Within r²SCAN, AgAl4Co2Ir (C2, #5) is found to have a density of states within about 0.4 eV of the Fermi level of 0.450 states/eV per atom.
As measured, unstrained YNbO4 (C2/c) has a volume of 12.36 Å³/atom (diffraction). Within GGA-PBEsol, fergusonite yttrium niobate (-0.75% biaxial strain parallel to (010)) is found to have a volume of 12.0 Å³/atom.
Within HISS, carbon disulphide (Pbcn, #60) (under 1 GPa pressure) is found to have a calculated smallest direct gap of 4.103 eV and a hole mass (harmonic mean over directions) of 0.983 m_e.
C18H14N2O2S2 (P2_1/c, #14) was studied in rVV10, where its formation energy equals -0.14 eV/atom.
Within MS-B86bl, CoNi2PtSi4 (I4mm, #107) (remark: doubtful: it includes the strain energy of another functional's geometry) is found to have a formation energy of -0.31 eV/atom.
Within MACE-MPA-0 (machine-learned potential), Ir2NiPt (P4/mmm, #123) is found to have a shear modulus (Hill average) of 124.0 GPa, a Young's modulus (Hill average) of 328.6 GPa, an energy relative to the I-4m2 structure of 59.23 meV/atom, a Poisson's ratio (Hill average) of 0.325, a longitudinal speed of sound in a polycrystal of 5.022 km/s and a transverse speed of sound in a polycrystal of 2.555 km/s.
Within GGA-PBEsol, RuCo2GeSi2 (Amm2) (-1% uniaxial strain along [001]) is found to have a longest distance from Si to its first shell of neighbours of 2.876 Å and a mean transverse strain of 0.374 %.
Within LDA, Fe5Zn (Cmmm) is found to have a density of states within about 0.2 eV of the Fermi level of 0.939 states/eV per atom, a spin polarisation near the Fermi level of -9.53 % and a largest spin moment on one atom of 2.158 μB.